Formula	Space group	Method	Remark	Result	experiment
AuScO2	R-3m	r²SCAN+rVV10	-	formation energy -2.5 eV per atom	-
Mn3SbO6	R3	r²SCAN+U	-	largest atomic moment 4.18 μB; magnetisation 0.41 T; size of the spin polarisation at Fermi level 100 %; lead of parallel spins over the best other order -19 meV per magnetic atom	-
TiGeSb	Pnma	r²SCAN	-	magnetic moment 0.0 μB per atom	-
Mn2V5O8	C2/m	r²SCAN+U	-	volume 11 Å³ per atom	-
vanadium monoxide	Cm	r²SCAN+U	-	volume 10 Å³ per atom	VO (Fm-3m): volume 8.57 Å³/atom (diffraction)
Sc2Ru3Os	P63/mmc	r²SCAN	-	volume 16 Å³ per atom	-
melilite-type Ba2MgGe2O7	-	r²SCANh	-	formation energy -2.6 eV per atom	-
LiAuF6	R-3	r²SCAN	-	density 5.44 g/cm³; energy above competing phases -121 meV/atom; cohesive energy 2.92 eV/atom	-
Lu2Zr3O9	P1	r²SCAN	-	volume 12 Å³ per atom	-
CsTmCdTe3	Cmcm	PBE	-	density 5.71 g/cm³; energy above competing phases -12 meV/atom	density 6.036 g/cm³ (orthorhombic, X-ray density)
Pr3Co11B4	P6/mmm	PBE	4f moments left out	magnetic moment 0.4 μB per atom	saturation moment per atom 0.767 μB
zinc-blende iron mononitride	F-43m	PBE	-	volume 9 Å³ per atom	volume 9.99 Å³/atom (diffraction)